Calculated properties

MACE-MPA-0 (machine-learned potential) predicts that NbTiSe2Te2 [Pm] has a V/N of 27.2 Å3/atom.
DFT-PBEsol gives face-centered cubic La a V/N of 33.4 Å3/atom. Experimentally, it has a volume of 37.03 Å³/atom (diffraction).
SevenNet-l3i5 (machine-learned potential) predicts that SnFeCu2S4 [Fmm2] (+1.5% (001) biaxial strain) has a V/N of 20.2 Å3/atom. Experiment gives unstrained SnFeCu2S4 (P-42m) a volume of 19.84 Å³/atom (diffraction).
MACE-MPA-0 (machine-learned potential) gives NbMoAl4 [F222] (at 5 GPa) a V/N of 15.5 Å3/atom.